HfSn3O8 in C2/m, +1.6% biaxial strain in the (001) plane by SevenNet-l3i5 (machine-learned potential) => cell volume per atom 12.8 A^3/atom
Rb₂SeCl₃I₃ in R3m, at 4 gigapascals by SevenNet-0 (machine-learned potential) => cell volume per atom 30.0 A^3/atom
WTiO4 in Cmmm by PET-OMAD-S (machine-learned potential) => cell volume per atom 10.7 A^3/atom
GeWTe₈ in P422 by PBEsol => cell volume per atom 30.8 A^3/atom
ordered ScGa₀.₅Al₀.₅O₃ in P6̄m2, (0001) biaxial strain, ε = -1% by SevenNet-l3i5 (machine-learned potential) => cell volume per atom 10.9 A^3/atom
CdNiV₂O₆ in P1 by PBE+U => cell volume per atom 11.2 A^3/atom
hcp Re in P63/mmc by PBE => cell volume per atom 14.9 A^3/atom; vs measured: volume = 14.71 Å³/atom (diffraction)
Ag3Cu2Cl5 in C2/m, -1% biaxial strain in the (010) plane by SevenNet-l3i5 (machine-learned potential) => cell volume per atom 23.9 A^3/atom
Al2O3 in R3m, -1.2% uniaxial strain along [0001] by PET-MAD-S 1.6+D3(BJ) (machine-learned potential) => cell volume per atom 8.9 A^3/atom; vs measured: unstrained Al2O3 (R-3c): volume = 8.50 Å³/atom (diffraction)
cubic perovskite KMgF₃ in Pm3̄m by RPBE => cell volume per atom 14.2 A^3/atom; vs measured: volume = 12.67 Å³/atom (diffraction)
ordered Cd₀.₅Zn₀.₅Te in P3m1 by PBEsol => cell volume per atom 31.8 A^3/atom
Ag4Cu3Sn3 in Amm2, at 10 GPa by PBEsol => cell volume per atom 16.1 A^3/atom